First-principles data

Q: What does MACE-MPA-0 (machine-learned potential) give for NaHg2GaO4 in I-42m?
A: The bulk modulus B is 69 GPa.

Task: estimate the LC-ωPBE result for ordered Ge1.5Si1.5N4 in R3 (+3% strain along [0001], no Poisson relaxation).
Answer: calculated electronic band gap 10.10 eV

Task: estimate the DD-r2SCANH result for BaBiSbO6 in P312 (same cell size and shape as BaBiAsO6).
Answer: calculated electronic band gap 4.98 eV

Task: estimate the r2SCAN0 result for Cu2NbVO6 in R3 (-3% [0001] uniaxial strain).
Answer: calculated direct band gap 2.387 eV

Q: What does r2SCAN give for Ag2SnSe3 in Cmc21 (-1.5% biaxial strain in the (001) plane) (remark: doubtful: the gap is so narrow that the bands may be crossed or inverted)?
A: The calculated direct band gap is 0.153 eV.

Q: What does HSE06 give for Ni2AgCuIn2 in P-6m2?
A: The lowest zone-center optical phonon frequency (negative if imaginary) is -66.79 cm⁻¹.

Q: What does SevenNet-l3i5 (machine-learned potential) give for Mo5Al2C3 in R-3m (remark: without LO-TO splitting)?
A: The ω_max(Γ) is 567 cm⁻¹.

Q: What does BEEF-vdW give for Ag3TlHfS4 in P-43m?
A: The lowest zone-center optical phonon frequency (negative if imaginary) is 27.79 cm⁻¹.

Q: What does SCAN give for cotunnite hafnium oxide?
A: The median ħω of optical transitions is 9.397 eV.

Task: estimate the LDA result for BaPbHgO2Cl2 in Cm.
Answer: direction-averaged hole mass m_h (harmonic mean) 2.330 m_0

Task: estimate the r2SCAN result for AgZnNbO4 in I-4 (+1.5% biaxial strain in the (001) plane).
Answer: calculated direct band gap 3.011 eV

Q: What does BLYP give for Ge5SiC4 in Imm2 (at 9 GPa)?
A: The D(E) averaged from about 0.2 eV below to about 0.2 eV above E_F is 0.189 states/eV per atom.

Q: What does WC give for Ba2ZnAsBi in Cmc2_1 (remark: doubtful: it includes the strain energy of another functional's geometry)?
A: The E_form is -0.87 eV atom⁻¹.

Task: estimate the WC result for Co2GaGe in Fm-3m (+2.25% strain along [111], no Poisson relaxation).
Answer: D(E) averaged from about 0.2 eV below to about 0.2 eV above E_F 0.397 states/eV per atom, Fermi velocity averaged over the Fermi surface 4.651 10⁵ m/s, spin polarization near the Fermi level 33.05 %, maximum atom-resolved spin moment 0.617 Bohr magnetons, magnetocrystalline anisotropy energy (positive for an easy axis) -0.005 meV per atom and MAE per unit volume (positive for easy-axis anisotropy) -0.065 MJ/m³

Task: estimate the vdW-DF2 result for Ag3Rh3Cu6Al4 in Cm.
Answer: D(E) averaged from about 0.4 eV below to about 0.4 eV above E_F 0.296 states/eV per atom

Task: estimate the MACE-MPA-0 (machine-learned potential) result for MgNiAgIn in P-42m.
Answer: bulk modulus B 84 GPa

Task: estimate the MACE-MPA-0 (machine-learned potential) result for Lu3Ta2N5O2 in I4/mmm.
Answer: lowest zone-center optical phonon frequency (negative if imaginary) -172.8 cm⁻¹

Task: estimate the HSE06 result for CsLi3S2 in P-4m2.
Answer: calculated electronic band gap 2.77 eV

Q: What does HSE06 give for YbCuIn2 in Cmcm (remark: doubtful)?
A: The D(E) averaged from about 0.2 eV below to about 0.2 eV above E_F is 0.256 states/eV per atom.

In the lab, Ge (Fd-3m) shows a volume of 22.63 Å³/atom (diffraction).
Task: estimate the r2SCAN0 result for Ge (germanium) in C2/m.
Answer: mean atomic volume 23.3 Å3/atom

Task: estimate the GW (G0W0 from HSE06) result for Ba4Zn2PNAs2 in Pm (-0.5% (001) biaxial strain) (remark: doubtful: the step to a band edge, which was taken from another method's bands, may not hold here).
Answer: calculated electronic band gap 1.26 eV

Task: estimate the PET-OMat-S (machine-learned potential) result for Rh4Pd5 in I4/mmm (remark: without LO-TO splitting).
Answer: ω_max(Γ) 201 cm⁻¹

Q: What does r2SCAN give for Ca4Zr4O11 in Amm2 (same cell size and shape as Sr4Zr4O11)?
A: The average nearest-neighbor distance is 2.171 Å and the avg. 1NN shell distance (Ca site) is 2.686 Å.

Q: What does HSEsol give for La3Ni2N6 in I4/mmm (remark: not the ground state; doubtful)?
A: The mean atomic volume is 13.6 Å3/atom.